{"formula": "MgTe2", "sg": "Pbca", "xc": "HSE06", "theoretical E_g^dir [eV]": 1.63}
{"formula": "cubic Rb2PbUO6", "sg": "Fm-3m, cubic", "xc": "HSE06", "theoretical E_g^dir [eV]": 2.97, "mass density [g/cm³]": 7.67, "decomposition energy (negative if stable) [meV atom⁻¹]": 44}
{"formula": "trigonal CaZn2Si4As6", "sg": "P312, trigonal", "xc": "PBEsol", "mass density [g/cm³]": 4.44, "decomposition energy (negative if stable) [meV atom⁻¹]": 206}
{"formula": "cubic Mg3TiNi2", "sg": "Fd-3m, cubic", "xc": "r²SCAN", "atomic volume [Å³ per atom]": 16.1}
{"formula": "rhombohedral BaZnSnWO6", "sg": "R3m, rhombohedral", "xc": "DD-RSH-CAM with spin-orbit coupling", "theoretical band gap [eV]": 3.88}
{"formula": "Pd5Au7", "sg": "Cmmm", "xc": "r²SCAN", "mass density [g/cm³]": 16.15, "E_coh [eV atom⁻¹]": 3.81, "DOS at E_F [per eV per atom]": 0.32}
{"formula": "monoclinic ordered Hf0.5Ti0.5O2", "sg": "P21/c, monoclinic", "xc": "Meep, on r²SCAN with the gap of HSE06", "metalens zone efficiency at 365 nm [%]": 86}
{"formula": "hexagonal LuBi", "sg": "P-6m2, hexagonal", "case": "temperature: 600, bands: hse06, doping: 20", "xc": "Boltzmann transport at a constant relaxation time (r²SCAN's bands fitted to HSE06's, without spin-orbit coupling)", "Seebeck coefficient at 600 K and a hole concentration of 10²⁰ cm⁻³ in the constant relaxation time approximation [μV K⁻¹]": 43, "p-type conductivity mass at 600 K and a doping level of 10²⁰ cm⁻³ [m_0]": 0.07, "p-type Fermi surface complexity factor N_v*K* at 10²⁰ cm⁻³ and 600 K": 6.0}
{"formula": "orthorhombic YWB4", "sg": "Pbam, orthorhombic", "xc": "r²SCAN", "mass density [g/cm³]": 8.25, "decomposition energy (negative if stable) [meV atom⁻¹]": -44, "E_coh [eV atom⁻¹]": 6.78}
{"formula": "tetragonal CuAlO2", "sg": "I-4m2, tetragonal", "xc": "r²SCAN", "atomic volume [Å³ per atom]": 12.5, "expt.": "CuAlO2 (R-3m): volume 10.04 Å³/atom (diffraction)"}
{"formula": "rutile-type OsO2", "xc": "r²SCAN", "mass density [g/cm³]": 11.59, "decomposition energy (negative if stable) [meV atom⁻¹]": -33, "E_coh [eV atom⁻¹]": 5.65, "DOS at E_F [per eV per atom]": 0.35, "expt.": "density 11.37 g/cm³ (tetragonal, 294 K), cohesive energy 5.47 eV per atom (heats of formation)"}
{"formula": "cubic Ba3AgBi4O12", "sg": "Im-3, cubic", "xc": "r²SCAN, for the best-conducting or the mean polarisation", "lowest plasmon energy (best-conducting or mean polarization) [eV]": 1.81}
{"formula": "tetragonal ordered Cd0.5Zn0.5GeAs2", "sg": "I-4, tetragonal", "xc": "r²SCAN+rVV10", "E_form [eV atom⁻¹]": -0.16}
{"formula": "rhombohedral MoRu3Ge3Si", "sg": "R3, rhombohedral", "xc": "r²SCAN", "theoretical band gap [eV]": 0.00}
{"formula": "α-Fe2O3", "xc": "r²SCAN+U", "shear modulus [GPa]": 93, "Young's modulus [GPa]": 243, "expt.": "shear modulus 93 GPa (trigonal, polycrystal, 293 K, isotropic average from single-crystal data), Young's modulus 200 GPa (hematite, approximate)"}
{"formula": "rhombohedral Tm2O3", "sg": "R-3c, rhombohedral", "xc": "r²SCAN", "atomic volume [Å³ per atom]": 13.7, "expt.": "Tm2O3 (Ia-3): volume 14.43 Å³/atom (diffraction)"}
{"formula": "Hf3SiN", "sg": "Cmcm", "xc": "the Boltzmann equation for a metal (r²SCAN, scaled by Ziman's formula, with PBEsol's spin-orbit correction)", "r2SCAN Ziman electron-phonon resistivity at 77 K, SOC-corrected where applicable [μΩ cm]": 4.06}
{"formula": "orthorhombic ordered Mg0.25Cd0.75Te", "sg": "Amm2, orthorhombic", "xc": "HSEsol, of the electrons alone, at long wavelengths", "double refraction": 0.008, "refractive index (RI)": 2.558}
{"formula": "α-NaAlO2", "case": "temperature: 300, grain: 20", "xc": "r²SCAN", "phonon thermal conductivity along the c axis at room temperature from r2SCAN Boltzmann transport calculations [W/mK]": 13.28}
{"formula": "LiTlSe", "sg": "P3m1", "xc": "r²SCAN+rVV10", "shear modulus [GPa]": 8, "Young's modulus [GPa]": 20}
{"formula": "MgNiP2O7", "sg": "C2", "xc": "r²SCAN+U", "mass density [g/cm³]": 3.60, "decomposition energy (negative if stable) [meV atom⁻¹]": 21}
{"formula": "tetragonal CsGaP2", "sg": "P-421m, tetragonal", "xc": "LDA", "mass density [g/cm³]": 4.11, "decomposition energy (negative if stable) [meV atom⁻¹]": 21}
{"formula": "monoclinic ordered Mg2.5Zn0.5Sb2", "sg": "Pm, monoclinic", "xc": "strained cells' stresses (r²SCAN)", "longitudinal elastic modulus (AMSET input) [GPa]": 73}
{"formula": "RbSn16Si3Sb3", "sg": "R3m", "xc": "r²SCAN", "atomic volume [Å³ per atom]": 34.9}
{"formula": "monoclinic Ag2MgF8", "sg": "P21/c, monoclinic", "xc": "HSE06", "theoretical E_g^dir [eV]": 3.21}
{"formula": "CdIn3AsSe4", "sg": "R3m", "xc": "r²SCAN, of the electrons alone, at long wavelengths", "double refraction": 0.019, "refractive index (RI)": 2.597}
{"formula": "AcAlN2", "sg": "P212121", "xc": "r²SCAN", "mass density [g/cm³]": 7.47, "decomposition energy (negative if stable) [meV atom⁻¹]": 93, "E_coh [eV atom⁻¹]": 5.59}
{"formula": "orthorhombic Cu2SiO3", "sg": "Pmmn, orthorhombic", "xc": "r²SCAN+U+rVV10", "shear modulus [GPa]": 45, "Young's modulus [GPa]": 122}
{"formula": "trigonal Ni11GaGe4Si2O24(10-10) surface", "sg": "P-3m1, trigonal", "xc": "r²SCAN", "electron work function [eV]": 4.40}
{"formula": "tetragonal ordered In0.25Al0.75As", "sg": "I-42m, tetragonal", "xc": "HSE06", "theoretical E_g^dir [eV]": 2.17, "theoretical band gap including spin-orbit coupling [eV]": 2.02}
{"formula": "orthorhombic ordered Hg0.5Zn0.5BeTe2", "sg": "Pmm2, orthorhombic", "xc": "r²SCAN+rVV10", "E_form [eV atom⁻¹]": -0.36}
{"formula": "orthorhombic KTlSe", "sg": "Pbcm, orthorhombic", "xc": "r²SCAN", "r2SCAN electronic dielectric constant": 7.08}